ThCr2Si2-type TlCo2S2 [I4/mmm] / r2SCAN / net spin moment: 0.00 Bohr magnetons per atom; vs expt.: net moment 0.328 μB/atom (from the saturation magnetisation)
CrTe2 (chromium ditelluride) [Fd-3m] / r2SCAN / net spin moment: 0.90 Bohr magnetons per atom; vs expt.: CrTe2 (P-3m1): saturation moment per atom 0.5667 μB
Tb2ThC2F2 [R-3m] / r2SCAN (remark: 4f moments left out) / net spin moment: 0.00 Bohr magnetons per atom
stannite copper manganese tin selenide [I-42m] / PBE / net spin moment: 0.00 Bohr magnetons per atom
NiCoF6 [R-3] / r2SCAN+U / net spin moment: 0.38 Bohr magnetons per atom
Be4SiN4 [I213] / r2SCAN / net spin moment: 0.00 Bohr magnetons per atom
KAuHfTe3 [Cmcm] / r2SCAN / net spin moment: 0.00 Bohr magnetons per atom
LiFe(SO4)F2 [P-1] / r2SCAN+U / net spin moment: 0.00 Bohr magnetons per atom
LuNiGa [P-62m] / r2SCAN / net spin moment: 0.00 Bohr magnetons per atom
α-Hg3S2Cl2 [I213] / r2SCAN+rVV10 / net spin moment: 0.00 Bohr magnetons per atom
Ra2BiTaO6 [Fm-3m] / HSE06 / net spin moment: 0.00 Bohr magnetons per atom
Mg2InCr3S8 [R-3m] / r2SCAN / net spin moment: 0.00 Bohr magnetons per atom
ZrVGe [I4/mmm] / r2SCAN / net spin moment: 0.00 Bohr magnetons per atom
BaC2O4F2 [Ccce] / r2SCAN / net spin moment: 0.00 Bohr magnetons per atom
PtTeSe [P3m1] / r2SCAN+D3 / net spin moment: 0.00 Bohr magnetons per atom
SrCu2S2 [I4/mmm] / r2SCAN+rVV10 / net spin moment: 0.00 Bohr magnetons per atom
KCuSe [P63/mmc] / HSEsol / net spin moment: 0.00 Bohr magnetons per atom
K2Na3AuO4 [C2/m] / r2SCAN+rVV10 / net spin moment: 0.00 Bohr magnetons per atom
RaMn2ThO6 [P4/mmm] / r2SCAN / net spin moment: 0.80 Bohr magnetons per atom
CrTi2Te4 [C2/m] / r2SCAN / net spin moment: 0.86 Bohr magnetons per atom
FeV2SbO8 [P1] / r2SCAN+U (remark: the magnetic order is undecided) / net spin moment: 0.25 Bohr magnetons per atom
Sr2NBr (strontium nitride bromide) [P-3m1] / r2SCAN+rVV10 / net spin moment: 0.00 Bohr magnetons per atom
LiOsO3 (lithium osmate) [P6322] / r2SCAN / net spin moment: 0.00 Bohr magnetons per atom
beta-cadmium monouranate / PBE / net spin moment: 0.00 Bohr magnetons per atom